Computed values

GGA-PBEsol run on Nb₃Ru (Fm-3m), at 5 GPa (remark: without LO-TO splitting) finished: highest Γ-point phonon frequency = 241 cm^-1
GGA-PBEsol run on YNiGa₂ (R-3m) (remark: without LO-TO splitting) finished: highest Γ-point phonon frequency = 252 cm^-1
EAM (force field) run on PtAg3 (Pm-3m), -1% biaxial strain in the (111) plane (remark: without LO-TO splitting) finished: highest Γ-point phonon frequency = 202 cm^-1
GGA-PBEsol run on ThCr2Si2-type LaCo₂P₂ (I4/mmm) (remark: without LO-TO splitting) finished: highest Γ-point phonon frequency = 386 cm^-1; vs experiment: highest zone-centre phonon 347.6 cm⁻¹ (single crystal, Raman)
GGA-PBEsol run on LaGaAl (P-6m2) (remark: without LO-TO splitting) finished: highest Γ-point phonon frequency = 329 cm^-1
MACE-MPA-0 (machine-learned potential) run on Ca₂RhAgGa (Imm2), on the lattice of Ca2RhCuGa (remark: without LO-TO splitting) finished: highest Γ-point phonon frequency = 246 cm^-1
r²SCAN run on CaGaAlS4 (P4/nbm) (remark: without LO-TO splitting) finished: highest Γ-point phonon frequency = 498 cm^-1
PET-OMat-S (machine-learned potential) run on Pd₂AlGa (P4/mmm) (remark: without LO-TO splitting) finished: highest Γ-point phonon frequency = 233 cm^-1